{"formula": "Bi4LiSb3O14", "sg": "#15", "xc": "r2SCAN+D3(BJ)", "volume [Å³ per atom]": 13.3}
{"formula": "Bi3AlO6", "sg": "R3", "case": "at 9 GPa", "xc": "DFT-PBEsol", "volume [Å³ per atom]": 12.7}
{"formula": "Al2NP", "sg": "#160", "case": "P = 8 GPa", "xc": "DFT-r2SCAN", "volume [Å³ per atom]": 14.1}
{"formula": "NaHSe", "sg": "#129", "xc": "rev-vdW-DF2", "volume [Å³ per atom]": 21.5}
{"formula": "CsHSb2MoO9", "sg": "#14", "xc": "DFT-HSE06", "remark": "doubtful: the cell isn't fully relaxed", "volume [Å³ per atom]": 16.6}
{"formula": "stannite HgCu2GeS4", "case": "(100) in-plane biaxial strain of -1%", "xc": "HSE12+SOC", "volume [Å³ per atom]": 19.9, "observed": "unstrained HgCu2GeS4 (I-42m): volume = 19.84 Å³/atom (diffraction)"}
{"formula": "Al4In2PSb5", "sg": "#156", "xc": "PET-MAD-S 1.6 (machine-learned potential)", "volume [Å³ per atom]": 29.6}
{"formula": "ζ′-SnAu5", "case": "(0001) in-plane biaxial strain of +1.5%", "xc": "DFT-r2SCAN", "volume [Å³ per atom]": 18.6, "observed": "unstrained SnAu5 (R32): volume = 17.88 Å³/atom (diffraction)"}
{"formula": "Ti3GaN", "sg": "Cmcm", "xc": "DFT-HSE06", "volume [Å³ per atom]": 13.4}
{"formula": "ThNa2P2", "sg": "#164", "xc": "HSEsol", "volume [Å³ per atom]": 24.0}
{"formula": "Cs3PSeS2", "sg": "#8", "case": "ordering with Cm symmetry, 67% of pairs unlike", "xc": "PET-MAD-S 1.6 (machine-learned potential)", "volume [Å³ per atom]": 35.8}
{"formula": "CoPuC2", "sg": "#38", "xc": "vdW-DF2", "volume [Å³ per atom]": 13.5}
{"formula": "GaAl3P2Sb2", "sg": "Amm2", "xc": "PET-MAD-S 1.6 (machine-learned potential)", "volume [Å³ per atom]": 24.6}
{"formula": "chalcopyrite SnCdAs2", "xc": "optPBE-vdW", "volume [Å³ per atom]": 29.9}
{"formula": "Ga3InAs3P", "sg": "#160", "xc": "GFN1-xTB (tight binding)", "volume [Å³ per atom]": 23.9}
{"formula": "Sr2ZnPAs", "sg": "Cmc21", "xc": "mBEEF", "volume [Å³ per atom]": 26.7}
{"formula": "α-HgNa", "case": "P = 3 GPa", "xc": "PET-OMat-S (machine-learned potential)", "volume [Å³ per atom]": 22.9, "observed": "HgNa (Cmcm) at ambient pressure: volume = 25.26 Å³/atom (diffraction)"}
{"formula": "C8H6Se2", "sg": "#14", "xc": "HSE06+D3(BJ)", "volume [Å³ per atom]": 11.9}
{"formula": "Sn6AuPd", "sg": "#148", "xc": "DFT-r2SCAN", "volume [Å³ per atom]": 24.8}
{"formula": "KRb2NF6", "sg": "#225", "xc": "DFT-r2SCAN", "volume [Å³ per atom]": 15.8}
{"formula": "Zr3MgAs", "sg": "#221", "xc": "MS1", "volume [Å³ per atom]": 25.3}
{"formula": "YCa2O3", "sg": "#164", "xc": "HISS", "volume [Å³ per atom]": 13.6}
{"formula": "C6H6IP", "sg": "#11", "case": "P = 1 GPa", "xc": "rVV10", "volume [Å³ per atom]": 12.0}
{"formula": "BiCu3Te4", "sg": "#12", "xc": "PET-OMat-S (machine-learned potential)", "volume [Å³ per atom]": 25.2}
{"formula": "Al3NiRu", "sg": "P3m1", "xc": "DFT (LDA)", "volume [Å³ per atom]": 14.2}
{"formula": "Sn3MgO4", "sg": "#99", "xc": "rev-vdW-DF2", "volume [Å³ per atom]": 18.0}
{"formula": "AlGa3N3P", "sg": "#160", "case": "(0001) in-plane biaxial strain of -0.5%", "xc": "DFT-HSE06", "volume [Å³ per atom]": 13.0}
{"formula": "PtCo4Mn", "sg": "#10", "case": "+1.5% uniaxial strain parallel to [100]", "xc": "MACE-MPA-0 (machine-learned potential)", "volume [Å³ per atom]": 12.5}
{"formula": "Ta5V3", "sg": "#123", "xc": "MACE-MPA-0 (machine-learned potential)", "volume [Å³ per atom]": 16.3}
{"formula": "AgSc5S8", "sg": "#216", "case": "(111) in-plane biaxial strain of +0.5%", "xc": "SevenNet-l3i5 (machine-learned potential)", "volume [Å³ per atom]": 22.4}
{"formula": "BeCd5S3Te3", "sg": "#8", "case": "(001) in-plane biaxial strain of -2.4%", "xc": "SevenNet-l3i5+D3(BJ) (machine-learned potential)", "volume [Å³ per atom]": 26.8}
{"formula": "RhBaSi", "sg": "#198", "xc": "PET-OMat-S (machine-learned potential)", "volume [Å³ per atom]": 24.8}